{"formula": "Cs2ZnClI3", "sg": "Immm", "case": "on the lattice of Cs2CdClI3", "xc": "r²SCAN0", "calculated smallest direct gap [eV]": 3.986}
{"formula": "In4Al2P3Sb2As", "sg": "R3", "case": "-2.25% biaxial strain in the (10-10) plane", "xc": "evGW@r²SCAN", "calculated smallest direct gap [eV]": 0.483}
{"formula": "In3GaAl2As6", "sg": "Cm", "xc": "TASK", "calculated smallest direct gap [eV]": 1.505}
{"formula": "Zn5In2S8", "sg": "I-4m2", "case": "+0.8% uniaxial strain along [110]", "xc": "DFT (PBEsol)", "calculated smallest direct gap [eV]": 1.509, "measured": "unstrained Zn5In2S8 (P3m1): band gap = 2.88 eV (powder, diffuse reflectance)"}
{"formula": "Ga2S2ClI", "sg": "Pmm2", "xc": "r²SCAN+rVV10", "calculated smallest direct gap [eV]": 1.126}
{"formula": "Ba2Sr4N3H3", "sg": "C2/m", "xc": "DFT (PBEsol)", "calculated smallest direct gap [eV]": 1.736}
{"formula": "Li2HfF6", "sg": "P-31m", "xc": "HSE06 hybrid DFT", "calculated smallest direct gap [eV]": 10.07}
{"formula": "Ti2N2S", "sg": "Cmc21", "case": "-1% uniaxial strain along [001]", "xc": "HISS", "calculated smallest direct gap [eV]": 2.554}
{"formula": "Ge3Cl2Br4", "sg": "P-3m1", "case": "+3.6% biaxial strain in the (0001) plane", "xc": "HSE06 hybrid DFT", "calculated smallest direct gap [eV]": 3.140}
{"formula": "In6WO12", "sg": "R-3", "xc": "HSE06 hybrid DFT", "calculated smallest direct gap [eV]": 3.702}
{"formula": "C6H6AlIO2", "sg": "P-1", "xc": "HSE06+D3", "calculated smallest direct gap [eV]": 4.199}
{"formula": "InAl4NAs4", "sg": "Imm2", "case": "on the lattice of GaAl4NAs4", "xc": "HSE06 hybrid DFT", "calculated smallest direct gap [eV]": 1.169}
{"formula": "MgCdPb2O4", "sg": "Pmm2", "case": "on the lattice of MgCdSn2O4", "xc": "HSE06+D3", "calculated smallest direct gap [eV]": 1.811, "median energy of the optical transitions [eV]": 5.589}
{"formula": "La2Si2O7", "sg": "C2/m", "xc": "HISS+SOC", "calculated smallest direct gap [eV]": 7.155}
{"formula": "orthorhombic perovskite LaInO3", "case": "+2.4% biaxial strain in the (001) plane", "xc": "DFT (PBEsol)", "calculated smallest direct gap [eV]": 2.687}
{"formula": "Li2Ti7Nb6O30", "sg": "P3", "case": "-3% uniaxial strain along [1-100]", "xc": "HSE06 hybrid DFT", "calculated smallest direct gap [eV]": 4.045, "energy relative to the unstrained cell [meV/atom]": 5.255, "uniaxial stress, positive in tension [GPa]": -5.099}